Simulation summary

formula	symmetry	system	theory	remark	result	lab value
mercurous oxide	Pn-3m	-	DFT (PBEsol)	-	average DOS within approximately ±0.2 eV of the Fermi level 0.213 states/eV per atom	-
CuVBr2F	P2/m	-	DFT (PBEsol)	-	lattice parameter a 3.948 Å; cell length b 3.497 Å; lattice parameter c 7.096 Å; density 5.108 g/cm^3; average nearest-neighbour interatomic distance 2.294 Å; interaxial angle β in the conventional cell 103.3 °	-
Ti2SiO6	C2	-3% uniaxial strain along [001]	AM05	-	volume per atom 17.4 Å^3/atom	-
SrCaPb2O6	P4/mmm	-	DFT (PBEsol)	-	volume per atom 15.0 Å^3/atom	-
Ga5BP6	P3m1	-	PET-OMat-S (machine-learned potential)	-	E_form -0.29 eV atom⁻¹	-
monoclinic GaInO3	-	[010] axis strained uniaxially by -0.5%	PET-OMAD-S (machine-learned potential)	-	volume per atom 12.4 Å^3/atom	unstrained GaInO3 (P63/mmc): volume 11.42 Å³/atom (diffraction)
IrCo2Ag	P4/mmm	-	DFT (PBE)	-	net spin moment 1.19 Bohr magnetons per atom	-
SnGeBi2Sb2S8	P2	-	MACE-MPA-0 (machine-learned potential)	-	volume per atom 26.1 Å^3/atom	-
Ga2SeS	R3m	-	GW (G0W0 from PBE)	-	calculated min. direct gap 2.062 eV	-
rock-salt tantalum monocarbide	-	-	optB86b-vdW	-	compression modulus 335 GPa	bulk modulus 330 GPa
carbon dioxide	Ima2	(010) in-plane biaxial strain of +2%, no out-of-plane cell relaxation	DFT (PBEsol)	-	ΔE vs. the undeformed cell 8.498 meV per atom; average in-plane stress (σ_xx + σ_yy)/2 (tensile > 0) 7.738 GPa	-
VPtSi	F-43m	-	DFT (PBEsol)	-	net spin moment 0.33 Bohr magnetons per atom	-
Ni3Co2Fe5	P2/m	-	MEAM (force field)	without LO-TO splitting	ω_max(Γ) 353 cm⁻¹	-
WTaCSi	R3m	-2% isotropic strain within the (0001) plane	DFT (PBE)	-	lattice parameter a 3.044 Å; lattice parameter c 20.11 Å; density 12.50 g/cm^3; average nearest-neighbour interatomic distance 2.279 Å; smallest first-neighbour distance of carbon 2.104 Å; maximum first-shell bond length around carbon 2.171 Å	-
CaSrAl7Ge	P4mm	-	DFT (PBEsol)	doubtful	average DOS within approximately ±0.2 eV of the Fermi level 0.357 states/eV per atom	-
CaCdBr4	P2/m	-1.5% uniaxial strain along [001]	PBE+D3(BJ)	-	maximum first-shell bond length around calcium 2.878 Å; average Poisson strain 0.455 %	-